First-principles data

crystal; space group; system; theory; remark; result; experimental value
Ta2NbS2; Aem2, #39; -; r²SCAN+rVV10; -; "crystallographic density D_x 9.43 g/cm³; energy relative to competing phases 7 meV atom⁻¹; cohesive energy (E_coh) 6.83 eV/atom; DOS(E_F) 0.08 per eV per atom"; -
Tl2HgSnS4; I-42m, #121; -; r²SCAN+rVV10; -; "crystallographic density D_x 6.98 g/cm³; energy relative to competing phases 15 meV atom⁻¹; cohesive energy (E_coh) 3.09 eV/atom"; density 6.876 g/cm³ (tetragonal, calculated from X-ray cell)
molybdic anhydride (MoO3); P4bm, #100; spin polarization neglected; r²SCAN+U; -; atomic volume 13.7 Å³/atom; MoO3 (Pnma): volume 12.69 Å³/atom (diffraction)
LiGdSn2; Cmcm, #63; -; DFT-r2SCAN; -; "crystallographic density D_x 7.07 g/cm³; energy relative to competing phases 73 meV atom⁻¹; cohesive energy (E_coh) 3.56 eV/atom; DOS(E_F) 0.30 per eV per atom"; -
LiTlPo; Pnma; -; r²SCAN+rVV10; -; energy relative to competing phases -1 meV atom⁻¹; -
PrZrAs; I4/mmm, #139; -; r²SCAN+rVV10; "4f moments left out; the magnetic order is undecided"; "maximum local magnetic moment 0.17 μB; saturation magnetization 0.07 T; magnitude of the spin polarisation P at the Fermi energy 23 %; energy by which FM order is favored over the best competing order 1 meV per magnetic atom"; -
CsYNb2O7; Amm2, #38; -; DFT-r2SCAN; -; formation energy from the elements -3.03 eV/atom; -
cadmium(II) telluride (CdTe); Pm-3n, #223; -; r²SCAN+rVV10; -; "shear modulus μ 7 GPa; Young's modulus of elasticity 19.7 GPa"; "CdTe (F-43m): shear modulus 14.2 GPa; CdTe (zincblende, F-43m): Young's modulus 37 GPa"
MgC2N4H2; P-4, #81; -; DFT-PBE; -; "crystallographic density D_x 1.11 g/cm³; cohesive energy (E_coh) 5.01 eV/atom"; -
MnFeInO4; R3m; -; r²SCAN+U; -; calculated energy band gap 1.27 eV; -
Cs2KMgCl5; Pmm2, #25; -; r²SCAN+rVV10; -; atomic volume 31.6 Å³/atom; -
CoNi7; P4/mmm; -; DFT-PBE; -; net magnetization 0.78 Bohr magnetons per atom; -
Ni2CoF6; P42/mnm, #136; -; r²SCAN+U; -; formation energy from the elements -2.33 eV/atom; -
CaScO3; Pnma, #62; -; DFT-r2SCAN; -; "crystallographic density D_x 3.52 g/cm³; energy relative to competing phases 196 meV atom⁻¹; cohesive energy (E_coh) 5.96 eV/atom"; -
LaCoAl4; Pmma, #51; -; DFT-r2SCAN; -; atomic volume 18.1 Å³/atom; volume 18.40 Å³/atom (diffraction)
cobaltous bromide (CoBr2); Pnnm, #58; -; PBE, unrelaxed; -; "average altermagnetic spin splitting (PBE) 0.050 eV; maximal altermagnetic spin-splitting energy at the GGA-PBE level 0.43 eV; highest magnetic moment on any atomic site at the PBE level 2.36 μB"; -